gold gallium telluride Au2GaTe3 (Cc), (010) facet, slab thickness = 19.7 Å | HSE06 | average DOS within approximately ±0.2 eV of the Fermi level 0.383 states/eV per atom
hafnium platinum selenide Hf3Pt2Se10 (C2/m), nanosheet, 2L | HSE06+D3 | ⟨dNN⟩ 2.574 Å | thickness between the outermost atoms 9.744 Å | average interlayer spacing 6.318 Å
cesium calcium manganese fluoride Cs2CaMnF6 (Fm-3m), neutral Ca on the Cs site (CaCs), supercell size: 30 atoms | PBEsol | calculated largest energy gap near the Fermi level 1.377 eV | calculated E_gap (HOMO-LUMO) 0.367 eV
Be3ZnTe4 (P-43m) | B1WC | cell volume per atom 23.4 Å³ per atom
Mn2CoAl intermetallic (F-43m), Au-for-Co substitution (AuCo), 12.5% Au doping | SOGGA11 (remark: doubtful: the moment doesn't fit the electron count, so bands are partly filled on this k-mesh) | net spin magnetic moment per cell 17.66 μ_B | maximum local spin moment 2.627 μ_B
orthorhombic Cd2SnO4, neutral Sn vacancy (VSn), supercell size: 28 atoms | HSE06 | calculated E_gap (HOMO-LUMO) 0.710 eV | net spin magnetic moment per cell 4 μ_B | maximum local spin moment 0.892 μ_B
ScCu3Ga2 intermetallic (P63/mmc), Hf-for-Sc substitution (HfSc), substituted fraction x = 1/6 | PET-OMat-S (machine-learned potential) | ΔE_sub 0.39 eV
Zr2RuGa3 intermetallic (P63/mmc) | PBEsol | bulk modulus 154 GPa
CaPt2AlGe (P4/nmm), (100) surface, 4.1 Å film | r2SCAN (remark: doubtful) | average DOS within approximately ±0.2 eV of the Fermi level 0.377 states/eV per atom
Pd2Si (P4/nmm), (100) surface, 3.7 Å film | TM | average DOS within approximately ±0.2 eV of the Fermi level 0.365 states/eV per atom
hafnium tantalum niobium nitride HfTa2NbN4 (P3m1) | mBEEF | average DOS within approximately ±0.2 eV of the Fermi level 0.190 states/eV per atom
indium tin molybdenum oxide In2SnMoO8 (Cmmm), neutral In vacancy (VIn), 24-atom cell, μi = μi(pure element) | PBEsol | defect formation energy 8.65 eV
Ta3Nb2V2N7 (P3m1) | PBEsol | bulk modulus 347 GPa
BaPdSi3 (I4mm) | r2SCAN | a-axis length 4.408 Å | lattice constant c 10.27 Å | mass per unit volume 5.462 g/cc | ⟨dNN⟩ 2.661 Å | minimum nearest-neighbour distance 2.465 Å; vs lab value: a = 4.396 Å (X-ray powder diffraction)
NbAu2 intermetallic (P6/mmm), (11-20) facet, slab thickness = 11.6 Å | PBEsol | surface energy 2.06 J/m^2
edgarite (Nb3FeS6) (P6322), Zn substituting for Fe, 1 in 4 | PBEsol | ΔE_sub 0.03 eV
Pt3Ag2 intermetallic, (0001)-cut slab, ~12 Å thick, outermost Pt replaced by Cu | rev-vdW-DF2 (remark: doubtful) | work function Φ 4.88 eV
zirconium niobium carbide ZrNb2C3 (Immm), (010) facet, slab thickness = 4.5 Å | HSE12s+SOC | work function Φ 3.08 eV
V10Mn intermetallic (C2/m) | r2SCAN+rVV10 | cell volume per atom 12.8 Å³ per atom
V6RuPd intermetallic (Pm-3), neutral Pd on the Ru site (Pd_Ru), supercell size: 32 atoms | BEEF-vdW | average DOS within approximately ±0.4 eV of the Fermi level 1.092 states/eV per atom
BaNi3Zn2 intermetallic (P6/mmm), neutral Ne in an interstitial position (Ne_i), 36-atom cell, μi = μi(pure element) | r2SCAN+rVV10 | defect formation energy 2.09 eV
tantalum titanium vanadium carbide Ta3Ti2V2C7 (R-3m), F-for-C substitution (F_C) (next to 6 Ta), 14.3% F doping | r2SCAN+SOC | average DOS within approximately ±0.4 eV of the Fermi level 0.390 states/eV per atom
Sr2Ca2SbBiO (I4mm), (100) surface, 4.8 Å film | r2SCAN+rVV10 | ionization potential 3.11 eV
gallium aluminum selenide GaAlSe3 (Cc) | evGW0@r2SCAN | calculated E_gap 3.05 eV